DFT results

1. K2AuAgO4 (Amm2), (010) surface, 8.6 Å film: HSEsol VBM depth below vacuum 4.89 eV
2. rhombohedral bismuth iron oxide (R3c), As_O defect, 1 of 18 replaced: PBEsol net spin magnetic moment per cell 1 μ_B, maximum site-projected spin moment 3.525 μ_B
3. Sc4BiS2 (P2_1/m), Pb_Bi defect, 1 of 4 replaced: PBEsol ΔE_sub 0.53 eV
4. In2Ga4Te5Se, free-standing 2D crystal: HSE12 (remark: doubtful) electron affinity (EA) 3.26 eV
5. CdHgOSe (Pca21), (100) surface, 10.0 Å film: HSE06 electron affinity (EA) 4.81 eV
6. monoclinic yttrium orthoniobate, Zn_Nb defect, 1 of 4 replaced: HSE06 calculated largest spacing between adjacent energy levels near the Fermi level 2.678 eV, calculated energy gap between occupied and unoccupied states 0.612 eV, net spin magnetic moment per cell 3 μ_B, maximum site-projected spin moment 0.846 μ_B [experimental value: undoped YNbO4 (monoclinic fergusonite, C2/c): band gap 4.56 eV (powder, 300 K, diffuse reflectance)]
7. Al (aluminium) (I4/mmm): PBEsol electronic DOS in a window of about ±0.4 eV centered on the Fermi energy 0.418 states/eV per atom
8. MnNi5Zn6 (Immm), (001) facet, 11.3 Å thick: PBEsol work function φ 4.53 eV